Calculated properties

Formula, Symmetry, Case, Method, Remark, Result, measured
As, -, "Se_As in a sheet, biaxial ε_∥ = +2%, doping level 1 in 32", HSE06+D3(BJ), -, electron affinity χ 3.81 eV, -
zinc-blende GaP, -, -, DFT-LDA, -, formation energy -0.43 eV atom⁻¹, "formation enthalpy -24.4 kcal/mol (sphalerite, 298 K, dissociation pressure)"
SrSi2, P-3m1, "(11-20) surface, 7.9 Å film", DFT (PBE), -, calculated band-gap energy 0.00 eV, "bulk SrSi2 (P4332): band gap 0.04 eV (polycrystal, electrical transport)"
TaTi2C3, Immm, -, PET-MAD-S 1.6 (machine-learned potential), -, formation energy -1.00 eV atom⁻¹, -
hexagonal InTe, P63/mmc, "2D sheet, 1 layer thick", PBE+D3(BJ), -, hole effective mass (harmonic mean over directions) 3.280 m₀, -
Ni, Fm-3m, "(001) surface, 3.5 Å film", PW91, -, total magnetic moment per atom 0.68 μ_B/atom, -
orthorhombic Hf2ZrTi2N5, Imm2, -, vdW-DF-C09, doubtful: it includes the strain energy of another functional's geometry, formation energy -2.21 eV atom⁻¹, -
tetragonal NbSiAs, P4/nmm, "Ge_Si, 1 out of 8", DFT (PBEsol), -, electronic density of states near the Fermi level (within about 0.4 eV) 0.240 states/eV per atom, -
ZrSnS4, P2/m, "sheet, 4 layers", r2SCAN meta-GGA, -, electron affinity χ 6.44 eV, -
monoclinic In2SeS, P21/m, "2D sheet, 1 layer thick", HSE06@PBE, -, calculated band-gap energy 2.59 eV, -
monoclinic BiSb3Se3Te3, Cm, "2D sheet, 2 monolayers", vdW-DF, doubtful, electron affinity χ 4.90 eV, -
Ag3Cd, P63/mmc, "(0001) surface, 9.5 Å film", DFT (PBEsol), -, electronic density of states near the Fermi level (within about 0.2 eV) 0.441 states/eV per atom, -
Li2ZrF6, P-31m, "(10-10) surface, 17.2 Å film", LAK, -, electron affinity χ 1.88 eV, -
cubic Ru2CoSn, Fm-3m, "Ru_Sn^0, 32-atom cell, μ_i = μ_i(pure element)", rSCAN, doubtful: it includes the strain energy of another functional's geometry, E_form 1.68 eV, -
zircon-type HfSiO4, -, "Nb_Hf, 1 out of 6", revPBE, -, total magnetic moment per cell 1 μB; largest local spin magnetic moment μ_spin 0.755 μB, -
IrSi2, Fm-3m, "neutral Ir interstitial, 48-atom cell", DFT (PBEsol), -, electronic density of states near the Fermi level (within about 0.4 eV) 0.317 states/eV per atom, -